{"formula": "Ag₂ZnPbS₄", "sg": "I-4, #82", "case": "biaxially strained by -1% in the (001) plane", "xc": "r2SCAN", "lattice constant a [Å]": 5.780, "lattice constant c [Å]": 11.30, "density [g/cm³]": 5.423, "mean distance to the nearest neighbour [Å]": 2.411, "shortest distance from Ag to its first shell of neighbours [Å]": 2.536, "longest distance from Ag to its first shell of neighbours [Å]": 2.538}
{"formula": "TiPtNiZn", "sg": "I-4m2", "xc": "r2SCAN", "lattice constant a [Å]": 3.849, "lattice constant c [Å]": 7.297, "density [g/cm³]": 11.27, "mean distance to the nearest neighbour [Å]": 2.652}
{"formula": "InBN2", "sg": "P-4m2", "case": "-1.5% biaxial strain in the (110) plane", "xc": "r2SCAN", "lattice constant a [Å]": 2.934, "lattice constant c [Å]": 4.590, "density [g/cm³]": 6.460, "mean distance to the nearest neighbour [Å]": 1.776, "shortest distance from In to its first shell of neighbours [Å]": 2.099, "longest distance from In to its first shell of neighbours [Å]": 2.099}
{"formula": "La₂Fe₂O₃S₂", "sg": "I4/mmm, #139", "xc": "r2SCAN", "lattice constant a [Å]": 4.028, "lattice constant c [Å]": 18.01, "density [g/cm³]": 5.701, "mean distance to the nearest neighbour [Å]": 2.303, "experiment": "a = 4.042, c = 17.929 Å (powder XRD)"}
{"formula": "Ge₂Si₃", "sg": "Imm2, #44", "xc": "r2SCAN", "lattice constant a [Å]": 3.907, "lattice constant b [Å]": 3.909, "lattice constant c [Å]": 27.62, "density [g/cm³]": 3.614, "mean distance to the nearest neighbour [Å]": 2.385}
{"formula": "In₄SSe", "sg": "C2/m, #12", "xc": "r2SCAN", "lattice constant a [Å]": 13.10, "lattice constant b [Å]": 4.083, "lattice constant c [Å]": 7.069, "density [g/cm³]": 5.947, "mean distance to the nearest neighbour [Å]": 2.863, "β of the conventional cell [°]": 122.6}
{"formula": "Li₂InRhO₄", "sg": "P2/m, #10", "xc": "r2SCAN", "lattice constant a [Å]": 5.187, "lattice constant b [Å]": 3.117, "lattice constant c [Å]": 5.305, "density [g/cm³]": 6.077, "mean distance to the nearest neighbour [Å]": 2.116, "β of the conventional cell [°]": 109.7}
{"formula": "ScMoC2", "sg": "P63/mmc", "xc": "r2SCAN", "lattice constant a [Å]": 3.122, "lattice constant c [Å]": 10.49, "density [g/cm³]": 6.182, "mean distance to the nearest neighbour [Å]": 2.201}
{"formula": "Cs₂LiTlCl₆", "sg": "Fm-3m, #225", "xc": "r2SCAN", "lattice constant a [Å]": 10.44, "density [g/cm³]": 4.026, "mean distance to the nearest neighbour [Å]": 2.825}
{"formula": "B₂AsN", "sg": "P-4m2, #115", "case": "biaxially strained by +0.5% in the (001) plane", "xc": "HSE06", "lattice constant a [Å]": 2.986, "lattice constant c [Å]": 4.256, "density [g/cm³]": 4.837, "mean distance to the nearest neighbour [Å]": 1.777, "shortest distance from B to its first shell of neighbours [Å]": 1.712, "longest distance from B to its first shell of neighbours [Å]": 1.712}
{"formula": "CaC₂-III", "xc": "r2SCAN", "lattice constant a [Å]": 7.169, "lattice constant b [Å]": 3.824, "lattice constant c [Å]": 7.395, "density [g/cm³]": 2.197, "mean distance to the nearest neighbour [Å]": 1.688, "β of the conventional cell [°]": 107.0, "experiment": "a = 7.226, b = 3.853, c = 7.376 Å (X-ray powder diffraction refinement, on the paper's own axes), density 2.17 g/cm³ (III, X-ray density)"}
{"formula": "MnBeGeSiAs₄", "sg": "I-4, #82", "xc": "r2SCAN", "lattice constant a [Å]": 5.548, "lattice constant c [Å]": 11.05, "density [g/cm³]": 4.536, "mean distance to the nearest neighbour [Å]": 2.349}
{"formula": "PtPbBiO₆", "sg": "P312, #149", "case": "biaxially strained by -1.2% in the (0001) plane", "xc": "r2SCAN", "lattice constant a [Å]": 5.382, "lattice constant c [Å]": 4.973, "density [g/cm³]": 9.415, "mean distance to the nearest neighbour [Å]": 2.047, "shortest distance from O to its first shell of neighbours [Å]": 1.988, "longest distance from O to its first shell of neighbours [Å]": 2.127}
{"formula": "SrCa₃Ge₄", "sg": "Cm, #8", "case": "under uniaxial strain of +2% in the [100] direction", "xc": "r2SCAN", "lattice constant a [Å]": 9.427, "lattice constant b [Å]": 8.082, "lattice constant c [Å]": 5.947, "density [g/cm³]": 3.979, "mean distance to the nearest neighbour [Å]": 2.866, "shortest distance from Ge to its first shell of neighbours [Å]": 2.578}
{"formula": "BaCu₂O₃", "sg": "Cmmm, #65", "xc": "r2SCAN", "lattice constant a [Å]": 3.986, "lattice constant b [Å]": 11.52, "lattice constant c [Å]": 3.899, "density [g/cm³]": 5.794, "mean distance to the nearest neighbour [Å]": 2.025, "mean distance from Ba to its 8 nearest neighbours [Å]": 2.792}
{"formula": "delta-HfN", "case": "biaxially strained by -1% in the (111) plane", "xc": "r2SCAN", "lattice constant a [Å]": 4.508, "density [g/cm³]": 13.96, "mean distance to the nearest neighbour [Å]": 2.254, "shortest distance from Hf to its first shell of neighbours [Å]": 2.254, "longest distance from Hf to its first shell of neighbours [Å]": 2.254, "strain normal to the (111) plane [%]": 0.863, "experiment": "unstrained HfN (Fm-3m): a = 4.52 Å (experimental value quoted from Structure Reports), density 14 g/cm³ (theoretical density)"}
{"formula": "rock-salt AlN", "xc": "r2SCAN", "lattice constant a [Å]": 4.038, "density [g/cm³]": 4.135, "mean distance to the nearest neighbour [Å]": 2.019, "mean distance from N to its 6 nearest neighbours [Å]": 2.019, "experiment": "a = 4.045 Å (powder); AlN (2H, P63mc): density 3.26 g/cm³"}
{"formula": "InAl₂P₂As", "sg": "I-4m2, #119", "xc": "r2SCAN", "lattice constant a [Å]": 4.012, "lattice constant c [Å]": 17.07, "density [g/cm³]": 3.695, "mean distance to the nearest neighbour [Å]": 2.425, "shortest distance from Al to its first shell of neighbours [Å]": 2.389, "longest distance from Al to its first shell of neighbours [Å]": 2.456}
{"formula": "K2NiF4-type Ba₂SnO₄", "xc": "HSE06", "lattice constant a [Å]": 4.155, "lattice constant c [Å]": 13.26, "density [g/cm³]": 6.636, "mean distance to the nearest neighbour [Å]": 2.229, "shortest distance from O to its first shell of neighbours [Å]": 2.061, "longest distance from O to its first shell of neighbours [Å]": 2.077, "experiment": "a = 4.14, c = 13.295 Å (K2MgF4 type); Ba2SnO4 (I4/mmm): density 6.4 g/cm³ (nanostructure, experimental, nanocrystalline powder, hydrostatic in toluene)"}
{"formula": "MgCd3S2Se2", "sg": "R3m", "xc": "r2SCAN", "lattice constant a [Å]": 4.206, "lattice constant c [Å]": 41.37, "density [g/cm³]": 4.587, "mean distance to the nearest neighbour [Å]": 2.563}
{"formula": "In₂AlGaAs₂Sb₂", "sg": "Pm, #6", "case": "biaxially strained by +1.5% in the (001) plane", "xc": "r2SCAN", "lattice constant a [Å]": 6.206, "lattice constant b [Å]": 4.387, "lattice constant c [Å]": 8.598, "density [g/cm³]": 5.105, "mean distance to the nearest neighbour [Å]": 2.593, "shortest distance from In to its first shell of neighbours [Å]": 2.673}
{"formula": "Cd₄BeTe₅", "sg": "R3m, #160", "case": "under uniaxial strain of +2% in the [0001] direction", "xc": "r2SCAN", "lattice constant a [Å]": 4.480, "lattice constant c [Å]": 56.92, "density [g/cm³]": 5.522, "mean distance to the nearest neighbour [Å]": 2.729, "shortest distance from Te to its first shell of neighbours [Å]": 2.446, "longest distance from Te to its first shell of neighbours [Å]": 2.851}
{"formula": "Cs₃RbLi₂P₂", "sg": "Pm, #6", "case": "under uniaxial strain of -3% in the [100] direction", "xc": "r2SCAN", "lattice constant a [Å]": 6.369, "lattice constant b [Å]": 6.297, "lattice constant c [Å]": 7.193, "density [g/cm³]": 3.383, "mean distance to the nearest neighbour [Å]": 3.015, "shortest distance from Cs to its first shell of neighbours [Å]": 3.616}
{"formula": "Sr₂Cd₄AlInSi₂", "sg": "C2, #5", "case": "under 0.5 GPa", "xc": "r2SCAN", "lattice constant a [Å]": 6.334, "lattice constant b [Å]": 11.83, "lattice constant c [Å]": 6.320, "density [g/cm³]": 5.773, "mean distance to the nearest neighbour [Å]": 2.805, "shortest distance from In to its first shell of neighbours [Å]": 2.828}
{"formula": "Cd₃PCl₃", "sg": "Pm, #6", "xc": "r2SCAN", "lattice constant a [Å]": 6.964, "lattice constant b [Å]": 4.374, "lattice constant c [Å]": 7.033, "density [g/cm³]": 3.707, "mean distance to the nearest neighbour [Å]": 2.514, "β of the conventional cell [°]": 97.03, "experiment": "Cd3PCl3 (trigonal, P-3): density 4.4 g/cm³ (powder, measured density)"}
{"formula": "InGa5P3Sb3", "sg": "P3m1", "case": "-1% biaxial strain in the (11-20) plane", "xc": "r2SCAN", "lattice constant a [Å]": 4.102, "lattice constant c [Å]": 20.42, "density [g/cm³]": 5.101, "mean distance to the nearest neighbour [Å]": 2.475, "shortest distance from Ga to its first shell of neighbours [Å]": 2.357, "longest distance from Ga to its first shell of neighbours [Å]": 2.641}
{"formula": "Ti₃Mo₃IrCu", "sg": "R3, #146", "xc": "r2SCAN", "lattice constant a [Å]": 6.970, "lattice constant c [Å]": 8.603, "density [g/cm³]": 9.460, "mean distance to the nearest neighbour [Å]": 2.522}
{"formula": "CsCu₂BiCl₆", "sg": "R-3, #148", "xc": "r2SCAN", "lattice constant a [Å]": 6.874, "lattice constant c [Å]": 24.38, "density [g/cm³]": 3.404, "mean distance to the nearest neighbour [Å]": 2.398, "shortest distance from Cu to its first shell of neighbours [Å]": 2.221, "longest distance from Cu to its first shell of neighbours [Å]": 2.221}
{"formula": "Mo₆PtAg", "sg": "Pm-3, #200", "xc": "PBEsol", "lattice constant a [Å]": 4.970, "density [g/cm³]": 11.88, "mean distance to the nearest neighbour [Å]": 2.549}
{"formula": "Ag", "case": "biaxially strained by +3% in the (111) plane", "xc": "r2SCAN", "lattice constant a [Å]": 4.153, "density [g/cm³]": 10.03, "mean distance to the nearest neighbour [Å]": 2.882, "shortest distance from Ag to its first shell of neighbours [Å]": 2.882, "longest distance from Ag to its first shell of neighbours [Å]": 2.989, "strain normal to the (111) plane [%]": -2.583, "experiment": "Ag (fcc, Fm-3m): a = 4.089 Å (in as-prepared multiphase oxide composite powder, XRD Rietveld refinement); unstrained Ag (Fm-3m): density 10470 kg/m³ (298 K)"}
{"formula": "CuCrO₂", "sg": "Cmcm, #63", "xc": "PBEsol", "lattice constant a [Å]": 2.958, "lattice constant b [Å]": 4.923, "lattice constant c [Å]": 11.49, "density [g/cm³]": 5.856, "mean distance to the nearest neighbour [Å]": 1.868}
{"formula": "Ti₄Co₃Cu", "sg": "Pmmm, #47", "xc": "r2SCAN", "remark": "doubtful", "lattice constant a [Å]": 3.010, "lattice constant b [Å]": 4.265, "lattice constant c [Å]": 8.491, "density [g/cm³]": 6.579, "mean distance to the nearest neighbour [Å]": 2.592}